Computed values

Within r2SCAN, W₂MoN₃ in Amm2 is found to have a longest Mo bond length in the first coordination shell of 2.226 Å.
Within PBEsol, Co2NiSi6 in I4/mmm is found to have a DOS within ~0.2 eV of EF of 0.244 states/eV per atom.
ordered Sn₀.₂₅Si₀.₇₅ in Pmma was studied in SevenNet-0 (machine-learned potential), where its volume equals 23.3 Å³ per atom.
NbPC in R3̄m was studied in r2SCAN, where its DOS within ~0.2 eV of EF equals 0.437 states/eV per atom.
Within PBEsol, ZrPtNi₂Si₄ in Pm (at 4 GPa) is found to have a calculated band gap of 0.00 eV.
WO3 in P21/c was studied in PBEsol (remark: doubtful), where its harmonic average of the effective mass of holes over crystal directions equals 2.246 mₑ.
Within MACE-MPA-0 (machine-learned potential), TcN in Pm3̄m is found to have a volume of 11.1 Å³ per atom.
Within PBEsol, rocksalt SrO (remark: without LO-TO splitting) is found to have a maximum zone-center phonon frequency (no LO-TO splitting) of 206 cm⁻¹. When SrO (Fm-3m) is measured, the highest zone-centre phonon is 224.2 cm⁻¹ (TO mode).
Within PBE, Ba₂NbPbO₆ in P4/mmm is found to have a volume of 16.0 Å³ per atom.
InSe in Pnnm (started as P21/c) was studied in WC (remark: doubtful: it includes the strain energy of another functional's geometry), where its relative energy E_rel (reference: Pnnm structure) equals -0.31 meV atom⁻¹.
Within SevenNet-0 (machine-learned potential), NaThCuS3 in Cmcm is found to have a bulk modulus B0 of 35 GPa.
Within PBE, Fe₃CoB₂ in Fmm2 (+2.4% uniaxial strain along [010]) is found to have a DOS within ~0.2 eV of EF of 0.768 states/eV per atom, a spin polarization near the Fermi level of -20.62 %, a highest spin moment of any atom of 2.029 μ_B, a strain-induced change in total energy of 5.540 meV atom⁻¹ and an axial stress under uniaxial loading (tensile positive) of 7.760 GPa.
Within r²SCAN+D4, ordered Ga₀.₂Al₀.₈P₀.₈As₀.₂ in R3m is found to have a harmonic average of the effective mass of holes over crystal directions of 0.348 mₑ.
Within optB88-vdW, TiNi₂Zn in Pmmm is found to have a heat of formation of -0.42 eV/atom.
Within PBE, ordered Ta₀.₅Nb₀.₅C in R3̄m is found to have a DOS within ~0.2 eV of EF of 0.338 states/eV per atom and an average Fermi velocity of 7.486 10⁵ m/s.
Within PBE+D3(BJ), SnCdO2 in P4mm (on the lattice of SnZnO2) (remark: without LO-TO splitting) is found to have a maximum zone-center phonon frequency (no LO-TO splitting) of 485 cm⁻¹.
Within LDA, thortveitite-type Cd₂As₂O₇ (+0.75% biaxial strain in the (001) plane) is found to have a volume of 13.5 Å³ per atom. Experiment gives unstrained Cd2As2O7 (C2/m) a volume of 13.55 Å³/atom (293 K, diffraction).
Within WC, Cs2TaNbO6 in Pmm2 (-3.6% biaxial strain in the (001) plane, other dimensions held) (remark: doubtful) is found to have a harmonic average of the effective mass of holes over crystal directions of 1.488 mₑ.
ordered In₀.₂₅Ga₀.₇₅Se₀.₆₂₅S₀.₃₇₅ in P3m1 (-0.8% uniaxial strain along [11-20]) was studied in SevenNet-0+D3(BJ) (machine-learned potential), where its volume equals 24.7 Å³ per atom.
Within PBEsol, YSc₆N₇ in C2/m (-2% biaxial strain in the (010) plane) is found to have a volume of 11.3 Å³ per atom.
Within PBE, Mn₂NiAuSb₂ in R3m (-0.5% biaxial strain in the (0001) plane) is found to have a strain perpendicular to the (0001) plane of 0.474 %.
CuMnAs in Pmm2 was studied in PBEsol, where its DOS within ~0.2 eV of EF equals 0.631 states/eV per atom, its spin polarization near the Fermi level equals 11.61 % and its highest spin moment of any atom equals 3.218 μ_B. Experimentally, CuMnAs (Pnma) has an ordered moment of 4.3 μB (for Mn, give or take 0.2, at 6 K, by neutron diffraction, on a single crystal of Cu₀.₉₈Mn₀.₉₆As).
CaIn2Si2 in P4mm (+2% biaxial strain in the (001) plane, other dimensions held) was studied in PBEsol, where its DOS within ~0.2 eV of EF equals 0.197 states/eV per atom, its strain-induced change in total energy equals 6.529 meV atom⁻¹ and its average of the two in-plane principal stresses (tension taken as positive) equals 2.076 GPa.
NaAuBr₂ in R3̄m (at 0.5 GPa) was studied in GLLB-SC (remark: doubtful), where its harmonic average of the effective mass of holes over crystal directions equals 1.082 mₑ.